formula, space group, system, method, calculated band gap [eV], measured
TlSe-type thallium indium diselenide, -, -, an optimally tuned hybrid with spin-orbit coupling, 1.06, band gap 1.2 eV (indirect)
RbAg4Cd8, I4/mmm, -, r²SCAN, 0.00, -
AgAsS, "Pnma, #62", -, DD-r²SCANH with spin-orbit coupling, 0.50, -
chalcopyrite MgSiP2, I-42d, -, HSE, 1.96, "band gap 2.34 eV (chalcopyrite, UV-vis-NIR transmittance)"
Al8Mg8PO8N7, "P1, #1", -, HSE, 3.66, -
AgSc8In7F48, R-3, -, HSE, 3.16, -
Nb2ZrN, "P4/nmm, #129", -, HSE, 0.00, -
InNaSe2, "I-42d, #122", -, HSE, 2.34, -
ZnY2BaO5, "Pnma, #62", -, HSE, 4.71, -
Cu2Mg28AlO28(AsO4), Cmmm, no spin, r²SCANh, 2.11, -
GaMg2SbO6, "R3, #146", -, HSE, 4.46, -
KCu3S2, C2/m, -, r²SCAN+rVV10, 0.77, "band gap 1.46 eV (powder, UV-vis absorption)"